Σ43 (335)[1-10] symmetric tilt grain boundary in bcc Ta by DFT-PBEsol (remark: not checked against measurements; a lower structure may exist; may depend on the cell's size) => work of separation 5.05 J m⁻²
hydroxylated monoclinic HfO₂(1̄11) with terminal and bridging OH densities of 2.3 and 2.3 nm⁻² respectively, band of the O-H stretch of OH bonded to Hf (one mode per cell) at the reacting site before the step O-H* + SiMe3(NMe2) → O-SiMe3* + HNMe2, computational cell 1.3 nm² in area by DFT-PBEsol (remark: not checked against measurements; rough, from few k-points) => in-plane infrared intensity I_x + I_y per cell 9.7 km/mol
tetragonal lanthanum platinum borocarbide in I4/mmm by DFT (r2SCAN) => cell length a 3.883 Å, length of lattice vector c 10.755 Å [experiment: a = 3.868 Å]
silicon, carbon interstitial complexed with substitutional boron, charge-state-specific ground-state geometry by hybrid DFT (HSE06) => charge-state transition level (+/0) referenced to the VBM 0.13 eV, pressure derivative of the (+1/0) level position above the valence-band maximum 11 meV/GPa, pressure coefficient of the energy separation from the (+1/0) level up to the CBM -29 meV/GPa
the reaction hfac* + HCOOH* → Hhfac* + HCOO* on Ru(0001), Hhfac: hexafluoroacetylacetone (enol), hfac: hexafluoroacetylacetonate by optB88-vdW//rev-vdW-DF2 (remark: the same calculation in rev-vdW-DF2 missed its lab check; a lower minimum lies just before the saddle) => barrier height from the separately adsorbed reactants 0.02 eV
amorphous Al2O3 between TiN(001) electrodes with 5.2 more O per nm², O atom (bonded to 1 H at 1.00 Å and 3 Al at 1.91 to 2.09 Å; bonded to the added H; 3.5 Å into the amorphous Al2O3 from the electrode's outer plane) at interstitial H (2.5 Å into the amorphous Al2O3 from the electrode's outer plane) in a stack by LAK ΔSCF on r2SCAN geometries (remark: atoms' shifts narrowly missed their lab check; one small model of the interface; the stack has a lower, rebuilt form; the oxide's binding energies are probably too high) => O 1s core-electron binding energy (CEBE) from the Fermi level, with one-line calibration to experiment 531.95 eV
intermediate in the aqueous cleavage of the Si-H bond of SiH3-H by HF2⁻, 3 further explicit waters, etchant at 1 mol/L, associative path; at this point: adduct by B3LYP-D4/C-PCM => Si(central)–H(leaving) bond length 1.573 Å, new-bond length d(Si–F) 1.901 Å, entering group–reaction centre–leaving group bond angle 178 deg
dissociation of adsorbed MoO(acac) into adsorbed MoO and adsorbed acetylacetonate on the (321) surface of Mo, acac: acetylacetonate by harmonic transition-state theory on rev-vdW-DF2 (remark: this method missed its lab check on barriers; the barrier may be far too high, as the path may not begin at the reactant's lowest pose; no saddle, as the path falls straight to the products) => log10 of the forward rate constant in s⁻¹ at 200 °C -1.3, log10 of the forward rate constant in s⁻¹ at 300 °C 1.2, log10 of the forward rate constant in s⁻¹ at 400 °C 2.9, log10 of the reverse rate coefficient in s⁻¹ per surface site at 300 °C, for unit coverages of the reacting species 2.8